Computed values

SnCs4SeS3 (P-43n) (temperature: 300) was studied in Boltzmann equation in PET-MAD, on a structure that the potential relaxed and DFT didn't, where its orientationally averaged κph at T = 300 K from the BTE with MLIP force constants equals 0.42 W/m·K, its lattice thermal conductivity (LTC) along the highest-LTC direction, MLFF-based BTE, 300 K equals 0.42 W/m·K, its phonon thermal conductivity κph in the direction where it is lowest, from the Boltzmann equation with an ML potential at 300 K equals 0.42 W/m·K, its κph anisotropy ratio (max/min, 300 K, MLFF + BTE) equals 1.00, its mean phonon thermal conductivity κph at 300 K for isotopically pure material (Boltzmann transport, machine-learned force field) equals 0.42 W/m·K and its mean ratio of phonon linewidth to phonon frequency at 300 K from the Boltzmann equation with MLIP force constants equals 6.96 %. GeSi2O6 (P43212) was studied in HSE06 hybrid DFT, where its calculated minimum vertical gap between the valence and conduction bands equals 6.71 eV. Within r2SCAN meta-GGA, Hf5TaC6 (C2/m) is found to have a formation energy of -1.0 eV atom⁻¹. Y2MgHfO6 (P21/c) was studied in r2SCAN meta-GGA (remark: without LO-TO splitting), where its highest optical phonon frequency at Γ equals 696 1/cm. InY3S2 (P63/mmc) was studied in r2SCAN meta-GGA, where its magnetic moment equals 0.0 μ_B/atom. Within AMSET without the carriers' screening of phonons (r2SCAN's bands fitted to HSE06's, with spin-orbit coupling), AgCu5O3 (P-3m1) (temperature: 600, bands: hse06, carriers: holes, doping: 19) is found to have an AMSET-predicted Seebeck coefficient α at nh = 10¹⁹ cm⁻³ and T = 600 K of 475 uV/K, a maximum p-type power factor at 600 K from AMSET of 6.1 μW/(cm K²), an AMSET best-axis power factor S²σ at optimal hole doping at 600 K of 7.2 μW/(cm K²), an AMSET p-type PF_best/PF_worst at 600 K and the optimal doping for the best axis of 1.9 and a peak p-type ZT at 600 K with an assumed lattice thermal conductivity of 0.27. Cd(IO3)2 (P21) was studied in r2SCAN+rVV10, where its shear modulus G equals 20 GPa and its Young's modulus (Y) equals 50 GPa. Within r2SCAN meta-GGA, the Sr2Na2N (01-12) surface (P-3m1) is found to have a surface formation energy of 0.3 J m⁻². MoWScB6 (P3m1) was studied in r2SCAN, with independent particles, where its extinction coefficient k of the film at 193 nm equals 1.88, its thin-film refractive index (n) at λ = 193 nm equals 2.00 and its thickness giving an optical density (OD) of 3 at a wavelength of 193 nm equals 56 nm. Within r2SCAN meta-GGA, the Co3Ge4Si3 (1 0 0) surface (Im-3m) (NM calculation) is found to have a surface formation energy of 1.1 J m⁻². Ca5Si2N6 (C2/m) (temperature: 300) was studied in HSE06 hybrid DFT, where its maximum directional lattice thermal conductivity κ_lat at T = 300 K (BTE with HSE06 force constants) equals 2.42 W/m·K, its mean lattice contribution to the thermal conductivity at 300 K with all elements monoisotopic (Boltzmann equation, HSE06) equals 1.96 W/m·K, its relative contribution of four-phonon processes to the scattering of heat-carrying modes at 300 K, from the Boltzmann transport equation with HSE06 equals 14.7 %, its phonon MFP at 50% of cumulative κL at 300 K from the HSE06 Boltzmann transport equation equals 2.3 nm, its lattice thermal conductivity along the a axis at 300 K from the Boltzmann transport equation with HSE06 equals 2.32 W/m·K and its κ_lat along the b axis at 300 K from the phonon Boltzmann equation in HSE06 equals 1.60 W/m·K. Within r2SCAN meta-GGA, Ni2Co3 (R-3m) is found to have an average Ni 2p3/2 screening shift of -0.69 eV. Within r2SCAN meta-GGA, Al2CuNaTe4 (I-4) is found to have a shear modulus G of 14 GPa and a Young's modulus (Y) of 37 GPa. Sn3Ca9Si4O16I8 (P1) was studied in r2SCAN+rVV10, where its max. AOFM for longitudinal acoustic waves equals 67.87 10⁻¹⁵ s³/kg and its largest Brillouin scattering figure of merit n⁷p²/ρv equals 779 10⁻⁹ m² s/kg. GaNi9Co6 (R-3m) was studied in r2SCAN meta-GGA, where its calculated band-gap energy equals 0.0 eV. Within r2SCAN meta-GGA, V3Mg3BaTlO12 (C2/c) is found to have an average volume per atom of 13 Å3/atom. Co4FeTa (P4/mmm) was studied in r2SCAN meta-GGA, where its formation energy equals -0.1 eV atom⁻¹. NiPt3O6 (Pbam) was studied in r2SCAN+U, where its average volume per atom equals 11 Å3/atom. Within r2SCAN meta-GGA, the (102) surface of NaFeS2 (I-42d) is found to have a surface formation energy of 0.5 J m⁻². CrLi2O3 (Fddd) was studied in r2SCAN+U, where its magnetic moment equals 0.0 μ_B/atom. ordered Hf0.5Zr0.5O2 (P2/c) was studied in r2SCAN meta-GGA, where its optical dielectric constant equals 4.54, its wavenumber of the lowest optical phonon at the Γ point equals 112 1/cm, its wavenumber of the highest vibrational mode at the Brillouin zone center with TO–LO splitting equals 777 1/cm and its mean polar phonon frequency equals 237 1/cm. Within HSE06 hybrid DFT, BONH2 (P1) is found to have a calculated band-gap energy of 5.4 eV. Within HSE06 hybrid DFT, Ti3AlZn3LaO12 (R-3) is found to have a calculated band-gap energy of 3.9 eV. Within r2SCAN+rVV10, ordered Hf0.5Zr0.5Se (P-6m2) is found to have a ρ of 9.09 g/cm³, an energy above the convex hull of competing phases of -1 meV per atom, a crystal binding energy relative to isolated atoms of 6.00 eV atom⁻¹ and a total density of states (TDOS) at EF of 0.07 per eV per atom. Within r2SCAN meta-GGA, the Zn2CdGe3As2P4 (1 1 3) surface (Fdd2) (remark: may be polar) is found to have a surface formation energy of 0.8 J m⁻². Within r2SCAN meta-GGA, the CoCaO3 (1 2 1) surface (Pnma) is found to have a surface formation energy of 0.8 J m⁻². Within HSE06 hybrid DFT, sinoite (disilicon dinitride oxide) is found to have a calculated band-gap energy of 6.6 eV. In the lab, MoO3 (Pnma) shows a volume of 12.68 Å³/atom (293 K, diffraction). Within r2SCAN+U, molybdenum(VI) oxide (MoO3) (P63/mcm) is found to have an average volume per atom of 15 Å3/atom. the Sn4AlGaNa2 (1 1 0) surface (P21) was studied in r2SCAN meta-GGA (remark: may be polar), where its surface formation energy equals 0.7 J m⁻². W5PtC4 (P-6m2) was studied in HSE06 hybrid DFT, where its calculated band-gap energy equals 0.0 eV. TaTi2Cu4LaO12 (P-1) was studied in r2SCAN+U, where its magnetic moment equals 0.0 μ_B/atom. the TiZr2N4 (1 0 1) surface (Pnma) was studied in r2SCAN meta-GGA, where its surface formation energy equals 1.7 J m⁻².